WC predicts that CuRu2Nb (Fm-3m, #225) has a density of states within about 0.2 eV of the Fermi level of 1.133 states/eV per atom and a mean Fermi velocity of 3.326 10⁵ m/s.
GW (G₀W₀@r2SCAN) gives RbI2 (I4/mmm, #139) a calculated band gap of 3.90 eV.
OFR2 predicts that AgLuFr2I3Br3 (Fmm2, #42) has a volume of 37.6 Å³/atom.
BEEF-vdW gives Li3NaB2F10 (C2/m, #12) (+0.5% biaxial strain in the (001) plane) an energy relative to the unstrained cell of -0.024 meV/atom and a mean in-plane stress, positive in tension of 0.407 GPa.
WC predicts that InPd2Ta (P4/mmm, #123) has a calculated band gap of 0.00 eV.
HSE06 hybrid DFT gives LaNiZnAl (R3m) a density of states within about 0.2 eV of the Fermi level of 0.592 states/eV per atom and a mean Fermi velocity of 3.760 10⁵ m/s.
HSE06 hybrid DFT predicts that YLa2O3 (P-3m1, #164) has a bulk modulus of 134 GPa.
r2SCAN meta-GGA gives In6AsSb5 (P3m1, #156) a volume of 34.1 Å³/atom.
PET-MAD-S 1.6 (machine-learned potential) predicts that ZnRa2SeO6 (Fm-3m, #225) has a lowest optical phonon at the zone centre (negative if imaginary) of 103.0 cm⁻¹.
r2SCAN+rVV10 gives Mg2K2SbP (P4mm, #99) (1 + 1 superlattice) (remark: doubtful) a hole mass (harmonic mean over directions) of 0.593 m_e.
r2SCAN meta-GGA predicts that AlSiS3 (P-31m, #162) has a formation energy of -0.92 eV/atom.
PET-OMat-S (machine-learned potential) gives Mn2EuP2 (P-3m1, #164) a formation energy of -0.78 eV/atom.
PET-MAD-S 1.6 (machine-learned potential) predicts that brownmillerite-type In2Sr2O5 (-1.6% uniaxial strain along [100]) has an energy relative to the unstrained cell of 1.338 meV/atom and a uniaxial stress, positive in tension of -1.738 GPa.
vdW-DF3-opt2 predicts that PdMoV (P4/nmm, #129) (remark: doubtful: it includes the strain energy of another functional's geometry) has a formation energy of -0.15 eV/atom.
HSE06 hybrid DFT predicts that Ag2EuSi2 (I4/mmm, #139) has a formation energy of -0.31 eV/atom.
MN12-SX gives Al2GaN3 (Immm, #71) a calculated band gap of 4.47 eV. In the lab, Al2GaN3 (alloy, P63mc) shows a band gap of 4.87 eV (film, optical transmittance and reflectance).